Al4Se3S (P3m1, No. 156) was studied in DFT-r2SCAN, where its reciprocal of the direction-averaged inverse hole effective mass equals 0.497 m₀.
Within SCAN, TaNbCo4 (F-43m, No. 216) (ferromagnetic) is found to have a N(E) within ~0.2 eV of EF of 0.763 states/eV per atom, a spin polarisation in the vicinity of the Fermi level of 23.08 % and a maximum local spin moment of 1.378 Bohr magnetons.
Within GFN1-xTB (tight binding), Si (silicon) (C2/m, No. 12) (+2.4% [100] uniaxial strain) is found to have a calculated bandgap energy of 0.47 eV. Measurements on unstrained Si (Fd-3m) find a band gap of 1.1 eV (bulk).
ScTiC2 (R-3m, No. 166) was studied in LAK, where its N(E) within ~0.2 eV of EF equals 0.423 states/eV per atom and its average Fermi velocity equals 6.011 10⁵ m/s.
FePt2Ni4 (R-3m) (-2.4% biaxial strain in the (0001) plane, other dimensions held) was studied in DFT-PBE, where its total magnetic moment per atom equals 0.84 μB/atom.
Within DFT-PBE, MnAu2 (I4/mmm, No. 139) is found to have an a of 3.397 Å, a unit-cell parameter c of 8.792 Å, a ρ_calc of 14.69 g/cm³ and a mean nearest-neighbour (NN) spacing of 2.785 Å. In the lab, MnAu2 (I4/mmm) shows a = 3.363 Å (body-centred tetragonal, powder, Debye-Scherrer X-ray diffraction) and a density of 15.33 g/cm³ (body-centred tetragonal, powder, Debye-Scherrer X-ray diffraction).
InGa2P3 (Imm2, No. 44) ((001) in-plane biaxial strain of +1%) was studied in DFT-PBEsol, where its distance from Ga to its farthest first-shell neighbor equals 2.384 Å and its out-of-plane strain ε⊥ for the (001) orientation equals -0.959 %.
Within DFT-PBE, CuInSn (I4mm, No. 107) (remark: doubtful: it includes the strain energy of another functional's geometry) is found to have an E_form of 0.10 eV per atom.
Within DFT-HSE06, Ge3HfO8 (P2/m, No. 10) is found to have a calculated bandgap energy of 3.40 eV.
Within PET-OMat-S (machine-learned potential), ZnSnO2 (Imma) is found to have a V/N of 18.8 Å³/atom.
ZrTaSi2 (Pmc2_1, No. 26) was studied in revTPSS, where its N(E) within ~0.2 eV of EF equals 0.412 states/eV per atom.
BaSrTi2O6 (BST50) (Fm-3m, No. 225) ((111) biaxial strain, ε∥ = +1.5%, ε⊥ = 0) was studied in DFT-PBEsol, where its calculated bandgap energy equals 1.70 eV. Measurements on Ba0.5Sr0.5TiO3 (alloy, Pm-3m) find an optical gap of 3.2 eV (film, spin-coated at 8000 rpm on Si, annealed at 850 C, Tauc plot from reflectance).
CsInPb2F6 (R3, No. 146) was studied in DFT-PBEsol, where its calculated bandgap energy equals 3.30 eV.
RuCo2Ni2Si10 (R-3m) was studied in DFT-PBEsol, where its E_form equals -0.50 eV per atom.
Within PET-MAD-S 1.6 (machine-learned potential), a sheet of HfPtSe3Te (+0.8% biaxial strain in its plane) is found to have an energy relative to the unstrained structure of 1.004 meV atom⁻¹ and an average in-plane stress (tensile positive) of 0.501 N/m.
Within DFT-PBEsol, CaGe2 (P63mc) (+3% biaxial strain in the (0001) plane) is found to have a V/N of 24.0 Å³/atom.
Within DFT-PBE, TaWCo6 (P-6m2, No. 187) is found to have a N(E) within ~0.2 eV of EF of 0.951 states/eV per atom.
Pt (platinum) (Fm-3m, No. 225) was studied in DFT-PBEsol, where its N(E) within ~0.2 eV of EF equals 1.800 states/eV per atom, its average Fermi velocity equals 4.329 10⁵ m/s, its free-carrier plasma energy averaged over all directions equals 8.874 eV and its orientationally averaged ρλ figure of merit equals 3.434 10⁻¹⁶ Ω m². When it is measured, the plasma energy is 5.15 eV (Drude fit by eye to infrared optical constants).
Within r2SCAN+rVV10, NbOI2 (C2) (-3% uniaxial strain along [001]) is found to have an energy relative to the unstrained structure of 7.542 meV atom⁻¹ and a σ (uniaxial, tension positive) of -3.045 GPa.
Within LAK, PbSi7 (R3m, No. 160) is found to have a N(E) within ~0.2 eV of EF of 0.102 states/eV per atom.
NaBiS2 (P4/mmm) was studied in PBE+D3(BJ), where its E_form equals -0.80 eV per atom.
AgAu2 (Cmmm) was studied in DFT-PBEsol, where its ρ_calc equals 16.09 g/cm³, its mean nearest-neighbour (NN) spacing equals 2.711 Å, its a equals 4.628 Å, its b lattice parameter equals 8.093 Å, its unit-cell parameter c equals 2.765 Å and its ⟨d⟩ from the Ag site to its 14 NNs equals 2.983 Å.
NaNbO3 (sodium niobate) (Pna2_1, No. 33) was studied in RPBE, where its calculated bandgap energy equals 2.34 eV. When NaNbO3 (Pbcm) is measured, the band gap is 3.28 eV (approximate).
Within PET-MAD-S 1.6 (machine-learned potential), RuBi2 (Pnnm, No. 58) is found to have a K0 of 102 GPa.
LiTaO3 (R-3c) (+4.5% biaxial strain in the (0001) plane, other dimensions held) was studied in DFT-PBEsol, where its calculated bandgap energy equals 2.91 eV. Experiment gives unstrained LiTaO3 (R3c) a band gap of 4.7 eV.
Within DFT-PBEsol, FeCo3PdNi3 (P-4m2, No. 115) (-2.4% [001] uniaxial strain) is found to have a calculated bandgap energy of 0.00 eV.
Within SevenNet-0 (machine-learned potential), HfZrSiO6 (P3m1, No. 156) (remark: without LO-TO splitting) is found to have a highest Γ-point phonon frequency of 740 cm⁻¹.
Within PET-OMat-S (machine-learned potential), PtCuSn2 (P-3m1, No. 164) ((0001) in-plane biaxial strain of +1%) is found to have a V/N of 20.4 Å³/atom.
Within DFT-PBEsol, SnSi5 (P21/m) (-2% biaxial strain in the (001) plane) is found to have a calculated bandgap energy of 0.00 eV.
Within PET-MAD-S 1.6 (machine-learned potential), GaBP2 (R3m) is found to have a wavenumber of the lowest-lying optical phonon at the Brillouin zone centre (negative if imaginary) of 134.4 cm⁻¹.
cubic silver tantalate (fixed KTaO3 cell) was studied in DFT-PBE, where its CBM effective mass equals 0.34 m₀.
ZrSc3N4 (Pm-3m, No. 221) was studied in DFT-PBEsol (remark: without LO-TO splitting), where its highest Γ-point phonon frequency equals 531 cm⁻¹.